Simulation summary

* RbSc2Cl7 (space group No. 65), +3% biaxial strain parallel to (001): r²SCAN length of lattice vector a 8.316 angstrom, lattice constant b 13.52 angstrom, c lattice constant 4.949 angstrom, density ρ 2.528 g/cm³, mean nearest-neighbour distance 2.671 angstrom, smallest first-neighbour distance of rubidium 3.527 angstrom
* MgHg4STe4 (space group I-4m2), +0.75% biaxial strain in the (001) plane: GGA-PBEsol (remark: without LO-TO splitting) highest optical phonon frequency at Γ 264 cm^-1
* LaOBr (space group No. 129): PET-MAD-S 1.6 (machine-learned potential) average volume per atom 21.6 A^3/atom [experiment: volume = 21.31 Å³/atom (diffraction)]
* Sr4N2HBr (space group No. 166): GGA-PBEsol ΔEf -1.06 eV atom⁻¹
* NiB (space group No. 63): r²SCAN average volume per atom 7.9 A^3/atom [experiment: volume = 8.02 Å³/atom (diffraction)]
* ordered Sn0.5Si0.5O2 (space group No. 30): rigid-ion Morse (force field) VRH shear modulus G 106.8 GPa, VRH Young's modulus 266.3 GPa, Poisson's ratio (Hill) 0.247, longitudinal acoustic velocity (polycrystalline average) 7.574 km s⁻¹, polycrystalline transverse sound velocity 4.388 km s⁻¹, Debye temperature derived from elastic moduli 661.6 K
* Ca2O2Br3 (space group No. 12): optB86b-vdW (remark: doubtful: it includes the strain energy of another functional's geometry) ΔEf -1.93 eV atom⁻¹
* SnSi7 (space group P-4m2), on the lattice of GeSi7: HSE12 calculated lowest direct bandgap 0.935 eV